Computed values

## Cu2In (space group Pnma)
PET-OMat-S (machine-learned potential) results
mean atomic volume: 15.3 Å^3/atom

## BaAu3Ni2 (space group P6/mmm)
r2SCAN meta-GGA results
mean atomic volume: 19.1 Å^3/atom

## ordered Sn0.25Ge0.75S (space group Pmmm), at 1 GPa
DFT-LDA results
mean atomic volume: 19.4 Å^3/atom

## Ca2Fe2N3 (space group C2/m)
GGA-PBEsol results
mean atomic volume: 12.0 Å^3/atom

## Ir4Pt6Ni2CuAu3 (space group P1), at 6 GPa
GGA-PBEsol results
mean atomic volume: 14.1 Å^3/atom

## Ti4O5 (space group I4/m)
PET-OMat-S (machine-learned potential) results
mean atomic volume: 10.2 Å^3/atom

## NiAs-type NbS, +1.5% uniaxial strain along [1-100]
HSE12 results
mean atomic volume: 15.3 Å^3/atom
experiment: unstrained NbS (P63/mmc): volume 15.42 Å³/atom (diffraction)

## Hf3SnSe7Te (space group P3m1)
rev-vdW-DF2 results
mean atomic volume: 26.0 Å^3/atom

## Sr2SiGeH12 (space group R-3m), -1.2% biaxial strain in the (0001) plane
GGA-PBEsol results
mean atomic volume: 9.5 Å^3/atom

## NbAuAl (space group P63/mmc)
r2SCAN meta-GGA results
mean atomic volume: 16.7 Å^3/atom

## Nb2CrMn3Co6 (space group C2/m)
GGA-PBEsol results
mean atomic volume: 12.2 Å^3/atom

## BaRa2Al3Si3H3 (space group R3)
GGA-PBEsol results
mean atomic volume: 21.2 Å^3/atom

## ordered Mg0.25Zn0.75CN2 (space group R-3m)
BEEF-vdW results
mean atomic volume: 11.2 Å^3/atom

## BaCrO4 (space group I41/a), -1.5% uniaxial strain along [100]
GGA-PBEsol results
mean atomic volume: 15.2 Å^3/atom
experiment: unstrained BaCrO4 (Pnma): volume 15.38 Å³/atom (diffraction)

## Ba3RuO6 (space group C2/m)
GGA-PBEsol results
mean atomic volume: 16.2 Å^3/atom

## ordered CuIn0.25Ga0.25Al0.5S2 (space group Amm2), -1% uniaxial strain along [100]
GGA-PBEsol results
mean atomic volume: 18.8 Å^3/atom

## ScAgCu2F8 (space group I-4), +3.6% biaxial strain in the (001) plane
r²SCAN+D3(BJ)-ATM results
mean atomic volume: 12.3 Å^3/atom

## Mn2O3 (space group R-3c)
GGA-PBEsol results
mean atomic volume: 9.0 Å^3/atom
experiment: Mn2O3 (Ia-3): volume 10.43 Å³/atom (diffraction)

## cubic perovskite SrNbO3 (space group Pm-3m)
MACE-MPA-0 (machine-learned potential) results
mean atomic volume: 13.6 Å^3/atom
experiment: SrNbO3 (Pnma): volume 13.07 Å³/atom (diffraction)

## HfSiGe2 (space group Amm2)
r2SCAN meta-GGA results
mean atomic volume: 21.8 Å^3/atom

## Cu2FeSnS4 (space group Fmm2)
PET-OMat-S (machine-learned potential) results
mean atomic volume: 20.0 Å^3/atom
experiment: Cu2FeSnS4 (P-42m): volume 19.84 Å³/atom (diffraction)

## Ti4WCu3 (space group P4/mmm)
EAM (force field) results
mean atomic volume: 15.3 Å^3/atom

## Co3Cu3Al2 (space group Amm2)
PET-OMat-S (machine-learned potential) results
mean atomic volume: 11.8 Å^3/atom

## FeRhF5 (space group C2/c)
PBE+U results
mean atomic volume: 13.8 Å^3/atom